{"compound": "C14 Cr2Nb", "method": "PW91", "density of states N(E) averaged over approximately E_F ± 0.4 eV [states/eV per atom]": 1.099}
{"compound": "monoclinic Ti2WTa4C7", "space_group": "Cm, #8", "system": "ε_biax = -1.6% in the (001) plane", "method": "LAK", "remark": "doubtful: the average over energy may be far from the value at the Fermi level itself, and can even change the other way", "density of states N(E) averaged over approximately E_F ± 0.4 eV [states/eV per atom]": 0.288}
{"compound": "SnTiSe3Te", "space_group": "P21/m", "method": "rev-vdW-DF2", "density of states N(E) averaged over approximately E_F ± 0.4 eV [states/eV per atom]": 0.453}
{"compound": "bcc Sb", "method": "DFT (LDA)", "remark": "doubtful", "density of states N(E) averaged over approximately E_F ± 0.4 eV [states/eV per atom]": 0.609}
{"compound": "hexagonal ordered CuS0.5Se0.5", "space_group": "P-6m2, #187", "system": "under 9 GPa pressure", "method": "DFT-PBE", "density of states N(E) averaged over approximately E_F ± 0.4 eV [states/eV per atom]": 0.311}
{"compound": "rhombohedral ordered PdSe0.75S1.25", "space_group": "R3, #146", "system": "ε_biax = -1.6% in the (0001) plane", "method": "DFT-PBEsol", "density of states N(E) averaged over approximately E_F ± 0.4 eV [states/eV per atom]": 0.579, "energy relative to the unstrained structure [meV/atom]": 4.070, "average in-plane stress (tensile positive) [GPa]": -2.167}
{"compound": "rhombohedral Ni4CoSi10", "space_group": "R-3m, #166", "system": "+1.5% uniaxial strain parallel to [0001]", "method": "DFT (LDA)", "density of states N(E) averaged over approximately E_F ± 0.4 eV [states/eV per atom]": 0.227, "energy relative to the unstrained structure [meV/atom]": 2.254, "uniaxial stress (tension positive) [GPa]": 3.583}
{"compound": "orthorhombic ZrW3Se8", "space_group": "Pmm2, #25", "system": "-1% uniaxial strain parallel to [001]", "method": "GFN1-xTB (tight binding)", "density of states N(E) averaged over approximately E_F ± 0.4 eV [states/eV per atom]": 0.315, "energy relative to the unstrained structure [meV/atom]": 0.782, "uniaxial stress (tension positive) [GPa]": -1.241}
{"compound": "Hf2Ru5N7", "space_group": "C2/m", "method": "RPBE", "density of states N(E) averaged over approximately E_F ± 0.4 eV [states/eV per atom]": 0.484}
{"compound": "monoclinic V3TiO8", "space_group": "Cm, #8", "system": "ε_biax = -3.6% in the (001) plane", "method": "WC", "density of states N(E) averaged over approximately E_F ± 0.4 eV [states/eV per atom]": 0.381, "spin polarization near E_F [%]": 84.11, "largest atomic spin magnetic moment [μ_B]": 1.105}
{"compound": "monoclinic ordered TiGe0.25Si1.75", "space_group": "C2, #5", "system": "[001] axis strained by +2.4%, remaining dimensions unchanged", "method": "DFT-PBE", "density of states N(E) averaged over approximately E_F ± 0.4 eV [states/eV per atom]": 0.393, "energy relative to the unstrained structure [meV/atom]": 9.304, "uniaxial stress (tension positive) [GPa]": 8.283}
{"compound": "trigonal MoW2TaSe8", "space_group": "P3m1, #156", "system": "ε_biax = -2.4% in the (0001) plane", "method": "GFN1-xTB (tight binding)", "density of states N(E) averaged over approximately E_F ± 0.4 eV [states/eV per atom]": 0.315, "energy relative to the unstrained structure [meV/atom]": 12.81, "average in-plane stress (tensile positive) [GPa]": -4.503}
{"compound": "hexagonal Li4C2N3F3", "space_group": "P-62m, #189", "method": "r2SCAN+D4", "remark": "doubtful", "density of states N(E) averaged over approximately E_F ± 0.4 eV [states/eV per atom]": 0.366}
{"compound": "tetragonal Ga3Ni9C", "space_group": "P4/mmm, #123", "system": "(001)-plane biaxial strain: +1.5%, cell clamped out of plane", "method": "DFT-PBE", "remark": "doubtful: the average over energy may be far from the value at the Fermi level itself, and can even change the other way", "density of states N(E) averaged over approximately E_F ± 0.4 eV [states/eV per atom]": 0.716}
{"compound": "VNbO4", "space_group": "P-421m", "system": "spins alternating (100) planes", "method": "DFT-PBEsol", "remark": "doubtful", "density of states N(E) averaged over approximately E_F ± 0.4 eV [states/eV per atom]": 0.561}
{"compound": "monoclinic AlB3P4", "space_group": "C2/m, #12", "method": "LAK", "remark": "doubtful", "density of states N(E) averaged over approximately E_F ± 0.4 eV [states/eV per atom]": 0.127}
{"compound": "orthorhombic VNbTi2Si8", "space_group": "C222, #21", "system": "+6.75% [010]/[100] shear strain", "method": "DFT-r2SCAN", "density of states N(E) averaged over approximately E_F ± 0.4 eV [states/eV per atom]": 0.295}
{"compound": "tetragonal VO", "space_group": "I4/mmm, #139", "system": "under 2 GPa pressure", "method": "RPBE", "density of states N(E) averaged over approximately E_F ± 0.4 eV [states/eV per atom]": 0.491, "largest atomic spin magnetic moment [μ_B]": 2.033}
{"compound": "orthorhombic Ni3Fe3O8", "space_group": "Imm2, #44", "system": "-1.6% uniaxial strain parallel to [001]", "method": "DFT (LDA)", "remark": "doubtful", "density of states N(E) averaged over approximately E_F ± 0.4 eV [states/eV per atom]": 0.674, "spin polarization near E_F [%]": -67.36, "largest atomic spin magnetic moment [μ_B]": 3.246}
{"compound": "monoclinic ordered Ni2Ge0.25Si0.75", "space_group": "Pm, #6", "method": "DFT-r2SCAN", "density of states N(E) averaged over approximately E_F ± 0.4 eV [states/eV per atom]": 0.408}
{"compound": "cubic Zn4CuRe3", "space_group": "Im-3m, #229", "method": "DFT (LDA)", "density of states N(E) averaged over approximately E_F ± 0.4 eV [states/eV per atom]": 0.824}
{"compound": "L10 PtFe", "space_group": "P4/mmm", "system": "-4.5% biaxial strain in the (110) plane", "method": "DFT-PBEsol", "remark": "not the ground state", "density of states N(E) averaged over approximately E_F ± 0.4 eV [states/eV per atom]": 1.074, "largest atomic spin magnetic moment [μ_B]": 2.741, "energy relative to the unstrained structure [meV/atom]": 62.16, "average in-plane stress (tensile positive) [GPa]": -18.17, "measured": "PtFe (P4/mmm): ordered moment 2.8 μB (for Fe, by neutron diffraction, on a bulk sample)"}
{"compound": "InCuO", "space_group": "P-42m", "method": "PBE+D3(BJ)", "density of states N(E) averaged over approximately E_F ± 0.4 eV [states/eV per atom]": 0.390}
{"compound": "rhombohedral Cr7W6", "space_group": "R-3m, #166", "method": "SCAN", "remark": "doubtful: the average over energy may be far from the value at the Fermi level itself, and can even change the other way", "density of states N(E) averaged over approximately E_F ± 0.4 eV [states/eV per atom]": 0.968}
{"compound": "monoclinic NbTaTi2Si8", "space_group": "Cm, #8", "system": "+1% uniaxial strain parallel to [001]", "method": "DFT-PBE", "density of states N(E) averaged over approximately E_F ± 0.4 eV [states/eV per atom]": 0.409}
{"compound": "hexagonal Ti2Ta4C3N3", "space_group": "P-62m, #189", "method": "WC", "density of states N(E) averaged over approximately E_F ± 0.4 eV [states/eV per atom]": 0.686}
{"compound": "cubic BiPtLu", "space_group": "P-43m, #215", "method": "DFT-PBEsol", "remark": "doubtful", "density of states N(E) averaged over approximately E_F ± 0.4 eV [states/eV per atom]": 0.557}
{"compound": "rhombohedral NbVC2", "space_group": "R-3m, #166", "method": "DFT-PBEsol", "density of states N(E) averaged over approximately E_F ± 0.4 eV [states/eV per atom]": 0.463}
{"compound": "rhombohedral PtMn3N", "space_group": "R-3m, #166", "system": "ε_biax = +2% in the (10-10) plane", "method": "DFT-PBEsol", "density of states N(E) averaged over approximately E_F ± 0.4 eV [states/eV per atom]": 1.121, "largest atomic spin magnetic moment [μ_B]": 2.372, "average in-plane stress (tensile positive) [GPa]": 4.758}
{"compound": "trigonal MoTaHfC3", "space_group": "P-3m1, #164", "system": "P-3m1 chemical order, 33% hetero-pairs", "method": "DFT-r2SCAN", "density of states N(E) averaged over approximately E_F ± 0.4 eV [states/eV per atom]": 0.320, "total energy with respect to the P3m1-ordered phase [meV/atom]": -8.869}
{"compound": "NbSiC2", "space_group": "P3m1", "method": "DFT-PBE", "density of states N(E) averaged over approximately E_F ± 0.4 eV [states/eV per atom]": 0.368}
{"compound": "Au7In3Sn2Bi3", "space_group": "P3m1", "method": "DFT-PBE", "density of states N(E) averaged over approximately E_F ± 0.4 eV [states/eV per atom]": 0.427}